| formula | symmetry | case | method | remark | result | lab value |
|---|---|---|---|---|---|---|
| GeSi₂N₄ | Pm, no. 6 | biaxial ε∥ = -1%, (100) plane | DFT-PBEsol | - | unit-cell parameter a 7.787 Å; b 2.940 Å; lattice parameter c 7.692 Å; calculated density 4.000 g cm⁻³; mean nearest-neighbour distance 1.749 Å; minimum distance from N to its nearest neighbors 1.716 Å | - |
| GaAgOS | R3m, no. 160 | - | revTPSS | - | calculated E_gap 0.00 eV | - |
| Ga₇BAs₈ | Pm, no. 6 | - | DFT-r2SCAN | - | calculated E_gap 0.79 eV | - |
| AlCu | P3m1 | - | DFT-PBE | - | unit-cell parameter a 2.789 Å; lattice parameter c 12.41 Å; calculated density 5.393 g cm⁻³; mean nearest-neighbour distance 2.578 Å | AlCu (η, C2/m): density 5.31 g/cm³ |
| Cu₂SbPSe₆ | - | 2D slab | DFT-PBEsol | doubtful | E_vac − EF 4.81 eV | - |
| wurtzite indium phosphide | P6₃mc, no. 186 | -1.6% uniaxial deformation along [11̄00] | DFT-PBEsol | - | unit-cell parameter a 4.107 Å; lattice parameter c 6.827 Å; calculated density 4.803 g cm⁻³; mean nearest-neighbour distance 2.531 Å; minimum distance from P to its nearest neighbors 2.531 Å; first-shell P bond distance (max.) 2.549 Å | InP (P63mc): a = 4.142, c = 6.801 Å (nanostructure, X-ray diffraction); unstrained InP (cubic -43m, F-43m): density 4787 kg/m³ |
| CoFe₇ | Im3̄m, no. 229 | - | MACE-MPA-0 (machine-learned potential) | - | mean atomic volume 11.8 Å³ per atom | - |
| PdPt₃Si₂ | Amm2, no. 38 | biaxial ε∥ = -2%, (010) plane | WC | - | DOS within ~0.4 eV of EF 0.179 states/eV per atom | - |
| Pb2NbSnO6 | P4/mmm | at 12 GPa | DFT-PBE | - | electronic DOS g(EF) 0.599 states/eV per atom | - |
| WCdMg₂Te₆ | Pmmn, no. 59 | - | DFT (LDA) | doubtful: it includes the strain energy of another functional's geometry | E_form -0.07 eV/atom | - |
| AgRu₃ | Cmmm, no. 65 | - | DFT-PBEsol | - | calculated density 12.18 g cm⁻³; mean nearest-neighbour distance 2.696 Å; unit-cell parameter a 5.411 Å; b 7.685 Å; lattice parameter c 2.696 Å; avg. NN distance at the Ru site (12 neighbors) 2.706 Å | - |
| AlGaBP₃ | C222₁, no. 20 | - | DFT-PBE | - | calculated E_gap 1.23 eV | - |
| grattarolaite (Fe₃PO₇) | R3m, no. 160 | biaxial ε∥ = -2.4%, (0001) plane | DFT (LDA) | not the ground state | calculated E_gap 0.38 eV | - |
| NaLiNb2O6 | R3 | +2% biaxial strain in the (0001) plane, other dimensions held | DFT-r2SCAN | - | orientationally averaged effective hole mass (harmonic average) 2.976 m0 | - |
| Al₃In₂CuO₈ | Cm, no. 8 | - | SevenNet-l3i5 (machine-learned potential) | - | Voigt–Reuss–Hill shear modulus 51.87 GPa; Young's modulus (Voigt–Reuss–Hill average) 139.2 GPa; VRH Poisson's ratio 0.342; longitudinal acoustic velocity (polycrystalline average) 6.422 km/s; transverse acoustic velocity vT in polycrystalline form 3.149 km/s; ΘD (elastic) 468.0 K | - |
| GaInSc₂Se₆ | R3, no. 146 | - | rVV10 | doubtful: the gap is so narrow that the bands may be inverted | electron band mass 0.44 m0 | - |
| Ta2NbCN2 | P-6m2 | - | DFT-PBEsol | doubtful | Drude plasma frequency for light polarized along c 2.135 eV; ρλ figure of merit for c-axis transport 36.58 10⁻¹⁶ Ω m² | - |
| InCuBr₄ | C2/m, no. 12 | - | PBE+D3(BJ) | - | calculated E_gap 0.36 eV | - |
| SnMnNSb | P3m1, no. 156 | - | MACE-MPA-0 (machine-learned potential) | - | lowest zone-center optical phonon frequency (negative if imaginary) 51.23 1/cm | - |
| ZrTi₂Ba₃O₉ | Cmmm, no. 65 | - | DFT-r2SCAN | - | mean atomic volume 13.5 Å³ per atom | - |
| InBi₂SbSe₆ | - | 2D slab | PBE+D4 | doubtful | electron affinity χ 4.85 eV | - |
| Pt₃S₂Se₄ | Cm, no. 8 | -1% uniaxial deformation along [001] | DFT-PBE | - | DOS within ~0.2 eV of EF 0.173 states/eV per atom | - |
| CuNaO | I4/mmm, no. 139 | biaxial ε∥ = -2.4%, (001) plane | SevenNet-0 (machine-learned potential) | - | mean atomic volume 15.0 Å³ per atom | unstrained CuNaO (I4/mmm): volume 15.27 Å³/atom (diffraction) |
| InGaPAs | Cm | +1.5% uniaxial strain along [010] | DFT-PBEsol | - | strain energy Es 1.525 meV/atom; uniaxial stress (tension positive) 1.397 GPa | - |
| Hf₂GeSiO₈ | I4̄, no. 82 | - | DFT-PBE | - | E_form -2.89 eV/atom | - |
| W₃MoSe₈ | - | 2D slab | DFT-PBEsol | - | electron affinity χ 3.62 eV | - |
| Cu₇AgO₄ | C2/m, no. 12 | (001) plane strained biaxially by +4.5%, remaining dimensions unchanged | DFT-PBEsol | doubtful | orientationally averaged effective hole mass (harmonic average) 0.767 m0 | - |
| Y4S5O | Cm | - | MACE-MPA-0+D3(BJ) (machine-learned potential) | without LO-TO splitting | maximum zone-center phonon frequency (no LO-TO splitting) 502 1/cm | - |
| In₃P₂As | Cm, no. 8 | - | MACE-MPA-0 (machine-learned potential) | - | E_form -0.24 eV/atom | - |
| Cu₂Ni | I4/mmm, no. 139 | biaxial ε∥ = +1.6%, (001) plane | DFT-r2SCAN | - | mean atomic volume 11.1 Å³ per atom | - |
| CoTiSi | Pnma, no. 62 | lattice fixed to that of ScCoSi | DFT-PBE | - | mean nearest-neighbour distance 2.451 Å; avg. NN distance at the Ti site (16 neighbors) 2.985 Å | - |
| Ti₂SrCaO₆ | P4/mmm, no. 123 | under 3 GPa | DFT-r2SCAN | - | mean atomic volume 11.6 Å³ per atom | - |